DFT results

CMo2N3Ta2 (P3m1), Bi-for-Mo substitution (site 1 of 2), 12.5% Bi doping | r2SCAN | electronic DOS in a window of about ±0.4 eV centered on the Fermi energy 0.367 states/eV per atom
tin germanide SnGe2 (P-3m1), Al-for-Sn substitution, site fraction 1/8 | LDA (remark: doubtful: it includes the strain energy of another functional's geometry) | substitution energy E_sub -0.2 eV
collapsed tetragonal CaFe2As2 (I4/mmm), neutral Ca vacancy, 25-atom cell | PBEsol | average displacement of first-nearest-neighbor atoms away from the defect site 0.003 Å | largest displacement of a host atom 0.044 Å
Ti3Nb2C2N3 (R3m) | revTPSS | electronic DOS in a window of about ±0.4 eV centered on the Fermi energy 0.386 states/eV per atom
tantalum molybdenum nitride Ta3Mo3N4 (P4mm) | r2SCAN+rVV10 | electronic DOS in a window of about ±0.2 eV centered on the Fermi energy 0.308 states/eV per atom
hexagonal CdSe(10-10) slab, 15.2 Å slab | r2SCAN | calculated VBM–CBM gap 1.5 eV [experimental value: bulk CdSe (α, P63mc): band gap 1.74 eV (298 K)]
FeCoNi intermetallic (I4mm) | SevenNet-0 (machine-learned potential) (remark: doubtful: it relaxed to a cell whose proportions differ from the given one's by over 8%) | Hill-averaged shear modulus G_H 43.18 GPa | Young's modulus (Voigt–Reuss–Hill average) 103.4 GPa | single-crystal elastic constant C11 116.4 GPa | single-crystal elastic constant C12 -4.79 GPa | single-crystal elastic constant C13 50.93 GPa | single-crystal elastic constant C33 97.76 GPa [experimental value: FeCoNi (alloy, Fm-3m): shear modulus 65 GPa (isotropic average from single-crystal sound velocities); FeCoNi (fcc, Fm-3m): Young's modulus 162.3 GPa (tensile test)]
As2BIn(11-20) slab (R3m), 3.8 Å slab | PBEsol | E_vac − E_VBM 5.3 eV
MgCu2-type Pt2Sr | TPSS | electronic DOS in a window of about ±0.4 eV centered on the Fermi energy 0.570 states/eV per atom
ordered Si0.5Ge0.5 (C2/c) | MACE-MPA-0 (machine-learned potential) | formation energy 0.0 eV atom⁻¹
Al5InS2Se4, nanosheet | r2SCAN (remark: doubtful) | electron affinity χ 3.6 eV
hafnium titanium iridium silicide Hf4Ti3IrSi8 (Pm) | PET-OMat-S (machine-learned potential) | bulk modulus 152 GPa
P2SSe2Y4 (P-42m) | PBE | average volume per atom 31 Å^3/atom
MgZn3O4 (R3m), (11-20) surface, 8.1 Å film | PBE | E_vac − E_VBM 5.7 eV
ordered ZnSe0.2Te0.8 (I-4) | Stillinger-Weber (force field) | single-crystal elastic constant C44 28.18 GPa
cinnabar-type CdTe(10-10) slab, 17.0 Å slab | r2SCAN | electron affinity χ 3.9 eV [experimental value: CdTe (zinc blende, F-43m): electron affinity 4.3 eV]
ordered Sn0.5Ge0.5Se2 (P2/m) | LDA (remark: doubtful: it includes the strain energy of another functional's geometry) | formation energy -0.2 eV atom⁻¹
Ti2Nb2Co3Ru (Fmmm) | WC (remark: doubtful: it includes the strain energy of another functional's geometry) | formation energy -0.3 eV atom⁻¹
SnPtSe4 (P2/m), sheet, 1 layer | r2SCAN+rVV10 | E_vac − E_VBM 5.8 eV
AlB2-type B2Lu | PBEsol | average volume per atom 11 Å^3/atom [experimental value: volume 11.26 Å³/atom (diffraction)]
ordered InP0.5Sb0.5, (11-20) slab, thickness: approx. 8 Å, indexing: ordered cell | PBE | electronic DOS in a window of about ±0.2 eV centered on the Fermi energy 0.390 states/eV per atom
scandium indium gallium oxide ScIn2GaO6 (R3) | SevenNet-0 (machine-learned potential) | average volume per atom 12 Å^3/atom
lithium gold phosphide Li2AuP (P6_3/mmc), (0001) surface, 3.9 Å slab | LDA (remark: doubtful: it includes the strain energy of another functional's geometry) | γ_surf 0.5 J m-2
sodium barium strontium phosphide Na3BaSr2P3 (Amm2) | MACE-MPA-0 (machine-learned potential) | Hill-averaged shear modulus G_H 25.79 GPa | Young's modulus (Voigt–Reuss–Hill average) 63.67 GPa | Γ-point frequency of the computational cell's topmost phonon branch 230.4 cm-1 | mixing enthalpy with respect to P-62m NaSrP and P-62m NaBaP 2.527 meV atom⁻¹ | Poisson's ratio (Voigt–Reuss–Hill average) 0.234 | isotropic aggregate V_P 4.752 km/s